Simulation summary

SnZnBa2 [P21/m, monoclinic] | DFT-r2SCAN | volume 38.3 Å³ per atom
(O2)ZrF5 [Cmmm] | r2SCAN+rVV10 | hole mass within layers 1.8 m_e | hole density of states mass 3.2 m_e | effective density of valence states at 300 K 1.4e+20 per cm³ | distance to the next valence band of its spin 0.18 eV | distance to the valence top of the other spin 0.05 eV
RuV2C [R-3m, rhombohedral] | DFT-r2SCAN | mean Bader charge (V) 1.30 e | mean Bader charge (Ru) -0.87 e | mean Bader charge (C) -1.72 e
BaMg2ZnSi [I4mm] | DFT-r2SCAN | resistivity times mean free path along worst axis 27.4 ×10⁻¹⁶ Ω m²
HfCo6Ga5 [Cmmm] | DFT-r2SCAN | mean Bader basin volume (Hf) 12.1 Å³ | mean Bader basin volume (Co) 12.6 Å³ | mean Bader basin volume (Ga) 12.1 Å³
LiSbS2 [C2/c, monoclinic] | GW (G₀W₀@r2SCAN) | calculated band gap 1.20 eV
β-FeNaO2 | r2SCAN+U | volume 13.6 Å³ per atom [measured: volume 13.60 Å³/atom (diffraction)]
PbCu2Se3O9 [P-1, triclinic] | r2SCAN+U | electrons per atom (filled shells, Pb 6s) 1.9 | band centre from the valence band top (filled shells, Pb 6s) -5.43 eV | electrons per atom (filled shells, Pb 6p) 0.9 | band centre from the valence band top (filled shells, Pb 6p) -3.10 eV | electrons per atom (filled shells, Cu 3d) 9.2 | band centre from the valence band top (filled shells, Cu 3d) -3.33 eV
In6ScEu [P4/mmm, tetragonal] | DFT-r2SCAN | quadrupole coupling size (Sc) 6.11 MHz | highest NQR line (Sc) 1.31 MHz
BaPt4Si4 [I4/m] | DFT-r2SCAN | states at the Fermi level 0.22 per eV per atom
Na2KBS3 [Pmmn, orthorhombic] | DFT-HSE06 | calculated least direct gap 3.69 eV | calculated band gap with spin-orbit coupling 3.53 eV
GaSc3O6 [Cmc21, orthorhombic] | DFT-r2SCAN | volume 11.0 Å³ per atom